DFT results

crystal  space group  case  functional  V/N [Å^3/atom]  observed
1T-TaSe$_{2}$  -  -1% uniaxial deformation along [1$\bar{1}$00]  HSE06+D3(BJ)  20.1  unstrained TaSe2 (P63/mmc): volume 21.67 Å³/atom (diffraction)
Y-Lu-Co compound Y$_{3}$LuCo$_{4}$  Cm  pressurized to 2.5 GPa  r2SCAN  19.1  -
SrCaMgPAs  Cmc2$_{1}$  -  r2SCAN+D3(BJ)  25.4  -
Ca-Sc-Au compound CaSc$_{2}$Au$_{3}$  P4/mmm  -  PBEsol  20.1  -
Mg$_{3}$La$_{3}$AlGa$_{2}$Si$_{3}$  C2  -  PBEsol  22.9  -
V-Fe-Pd compound V$_{2}$FePd$_{5}$  I4/mmm  -  SevenNet-0 (machine-learned potential)  14.5  -
GaAlN2  P4/mmm  -1% biaxial strain in the (100) plane  PET-MAD-S 1.6 (machine-learned potential)  8.7  -
Sc$_{2}$H$_{2}$O$_{2}$SeS  Pm  -  PBEsol  14.8  -
platinum boride Pt$_{2}$B  Fm$\bar{3}$m  -  LDA  12.5  -
Rh-Ag compound RhAg$_{4}$  I4/m  -2.4% uniaxial deformation along [001]  r2SCAN  16.4  -
Ag-In compound AgIn$_{2}$  P4/mmm  -  AM05  22.4  AgIn2 (I4/mcm): volume 22.17 Å³/atom (diffraction)
Cs2PtF4Cl2  I4/mmm  -  WC  21.1  -